CrZrN$_{2}$ (space group P$\bar{6}$m2) was studied in PBEsol, where its density equals 7.169 g/cm³, its mean distance to the nearest neighbour equals 2.107 Å, its lattice constant a equals 2.870 Å, its lattice constant c equals 5.558 Å and its mean distance from the Cr site to its 6 nearest neighbours equals 2.047 Å.

NiIrSi$_{4}$ (space group C2/m) was studied in PBE, where its density equals 6.949 g/cm³, its mean distance to the nearest neighbour equals 2.374 Å, its lattice constant a equals 13.05 Å, its lattice constant b equals 3.936 Å, its lattice constant c equals 6.856 Å and its β of the conventional cell equals 99.69 °.

Within rVV10, MoTi$_{3}$Se$_{8}$ (space group P$\bar{6}$m2) is found to have a density of 5.384 g/cm³, a mean distance to the nearest neighbour of 2.592 Å, a lattice constant a of 3.485 Å, a lattice constant c of 25.55 Å and a mean distance from the Ti site to its 6 nearest neighbours of 2.591 Å.

Fe2PtCo (space group Pmm2) was studied in PBEsol, where its density equals 12.48 g/cm³, its mean distance to the nearest neighbour equals 2.553 Å, its lattice constant a equals 3.637 Å, its lattice constant b equals 3.653 Å, its lattice constant c equals 10.99 Å and its mean distance from the Co site to its 12 nearest neighbours equals 2.572 Å.

Within PBEsol, CrCoSeTe (space group P3m1) is found to have a density of 7.442 g/cm³, a mean distance to the nearest neighbour of 2.569 Å, a lattice constant a of 3.902 Å, a lattice constant c of 5.373 Å and a mean distance from the Co site to its 8 nearest neighbours of 2.607 Å.

Within rev-vdW-DF2, CuPbO$_{2}$ (space group P4mm) is found to have a density of 8.439 g/cm³, a mean distance to the nearest neighbour of 2.077 Å, a lattice constant a of 3.906 Å, a lattice constant c of 3.905 Å and a mean distance from the Cu site to its 4 nearest neighbours of 1.966 Å.

Cr$_{2}$ZnO$_{4}$ (space group Fd$\bar{3}$m) (+2.4% equibiaxial strain in (001)) was studied in PBEsol (remark: not the ground state), where its density equals 5.315 g/cm³, its mean distance to the nearest neighbour equals 1.978 Å, its shortest distance from Zn to its first shell of neighbours equals 1.990 Å, its longest distance from Zn to its first shell of neighbours equals 1.990 Å and its strain normal to the (001) plane equals -2.755 %. As measured, unstrained Cr2ZnO4 (cubic spinel, Fd-3m) has a density of 5.3 g/cm³ (specific gravity).

Within rev-vdW-DF2, CrWP$_{2}$I$_{2}$ (space group P$\bar{6}$m2) is found to have a density of 7.648 g/cm³, a mean distance to the nearest neighbour of 2.565 Å, a lattice constant a of 3.351 Å, a lattice constant c of 12.31 Å and a mean distance from the Cr site to its 6 nearest neighbours of 2.306 Å.

AlNaTe$_{2}$ (space group I4/mcm) was studied in PBEsol, where its density equals 4.536 g/cm³, its mean distance to the nearest neighbour equals 2.832 Å, its lattice constant a equals 8.121 Å, its lattice constant c equals 6.776 Å and its mean distance from the Al site to its 4 nearest neighbours equals 2.647 Å. Experiment gives it a = 8.31 Å.

ordered Hf$_{0.5}$Zr$_{0.5}$GeO$_{4}$ (space group I$\bar{4}$) was studied in PBE, where its density equals 7.054 g/cm³, its mean distance to the nearest neighbour equals 1.853 Å, its lattice constant a equals 4.901 Å, its lattice constant c equals 10.64 Å and its mean distance from the Ge site to its 4 nearest neighbours equals 1.795 Å.

CsTiSSe (space group Pmm2) was studied in LDA, where its density equals 3.883 g/cm³, its mean distance to the nearest neighbour equals 2.573 Å, its lattice constant a equals 3.919 Å, its lattice constant b equals 4.078 Å, its lattice constant c equals 7.810 Å and its mean distance from the Cs site to its 4 nearest neighbours equals 3.310 Å.

Within PBEsol, TiSi$_{2}$O$_{6}$ (space group C222) is found to have a density of 2.324 g/cm³, a mean distance to the nearest neighbour of 1.650 Å, a lattice constant a of 5.175 Å, a lattice constant b of 9.455 Å, a lattice constant c of 5.842 Å and a mean distance from the Ti site to its 4 nearest neighbours of 1.803 Å.

Within PBEsol, Sc2NbO5 (space group Cmc21) is found to have a density of 4.231 g/cm³, a mean distance to the nearest neighbour of 1.994 Å, a lattice constant a of 3.968 Å, a lattice constant b of 10.03 Å, a lattice constant c of 10.36 Å and a mean distance from the Nb site to its 6 nearest neighbours of 2.046 Å.

CaZnH4 (space group Cmmm) was studied in PBE, where its density equals 2.652 g/cm³, its mean distance to the nearest neighbour equals 1.880 Å, its lattice constant a equals 5.429 Å, its lattice constant b equals 6.792 Å, its lattice constant c equals 3.719 Å and its mean distance from the Ca site to its 6 nearest neighbours equals 2.208 Å.

PdRb$_{2}$F$_{6}$ (space group Fm$\bar{3}$m) (-3% equibiaxial strain in (001)) was studied in PBEsol, where its density equals 4.299 g/cm³, its mean distance to the nearest neighbour equals 2.152 Å, its shortest distance from Rb to its first shell of neighbours equals 2.947 Å, its longest distance from Rb to its first shell of neighbours equals 3.023 Å and its strain normal to the (001) plane equals 2.501 %.

Within PBE, HfSiC$_{2}$ (space group Pm) is found to have a density of 7.695 g/cm³, a mean distance to the nearest neighbour of 1.973 Å, a lattice constant a of 5.532 Å, a lattice constant b of 3.285 Å, a lattice constant c of 13.85 Å and a β of the conventional cell of 98.78 °.

Within PBE, hexagonal FeSe is found to have a density of 6.601 g/cm³, a mean distance to the nearest neighbour of 2.569 Å, a lattice constant a of 3.642 Å, a lattice constant c of 5.904 Å and a mean distance from the Fe site to its 6 nearest neighbours of 2.569 Å. Experimentally, FeSe (P63/mmc) has a density of 6.7 g/cm³ (hexagonal, 298 K) and a = 3.61, c = 5.87 Å (NiAs type, composition may deviate from nominal).

ordered In$_{0.75}$Al$_{0.25}$Sb (space group R3m) was studied in PBEsol, where its density equals 5.357 g/cm³, its mean distance to the nearest neighbour equals 2.761 Å, its lattice constant a equals 4.551 Å, its lattice constant c equals 44.52 Å and its mean distance from the Sb site to its 4 nearest neighbours equals 2.786 Å.

ordered Ba$_{0.5}$Sr$_{0.5}$ZrO$_{3}$ (space group P4/mmm) was studied in PBEsol, where its density equals 5.815 g/cm³, its mean distance to the nearest neighbour equals 2.243 Å, its lattice constant a equals 4.158 Å, its lattice constant c equals 8.315 Å and its shortest distance from Zr to another atom equals 2.055 Å.

ordered SnGe$_{0.5}$Si$_{1.5}$P$_{4}$ (space group Pm) was studied in PBEsol, where its density equals 3.215 g/cm³, its mean distance to the nearest neighbour equals 2.285 Å, its lattice constant a equals 10.05 Å, its lattice constant b equals 3.669 Å, its lattice constant c equals 10.16 Å and its β of the conventional cell equals 117.7 °.

Ni$_{2}$Mn (space group P$\bar{3}$m1) was studied in LDA, where its density equals 9.539 g/cm³, its mean distance to the nearest neighbour equals 2.405 Å, its lattice constant a equals 2.413 Å, its lattice constant c equals 5.951 Å and its mean distance from the Ni site to its 12 nearest neighbours equals 2.423 Å.

GaAlB2P4 (space group Pmm2) was studied in rev-vdW-DF2, where its density equals 3.067 g/cm³, its mean distance to the nearest neighbour equals 2.155 Å, its lattice constant a equals 3.400 Å, its lattice constant b equals 4.784 Å, its lattice constant c equals 8.062 Å and its mean distance from the P site to its 3 nearest neighbours equals 2.217 Å.

YScIn2N4 (space group P2/m) was studied in PBEsol, where its density equals 6.922 g/cm³ and its mean distance to the nearest neighbour equals 2.300 Å.

Within PBE+D3(BJ), BiAgSe$_{2}$ (space group P3m1) is found to have a density of 6.401 g/cm³, a mean distance to the nearest neighbour of 2.675 Å, a lattice constant a of 4.760 Å, a lattice constant c of 6.278 Å and a mean distance from the Ag site to its 3 nearest neighbours of 2.745 Å. Experimentally, BiAgSe2 (P-3m1) has a density of 7.95 g/cm³ (300 K, X-ray density).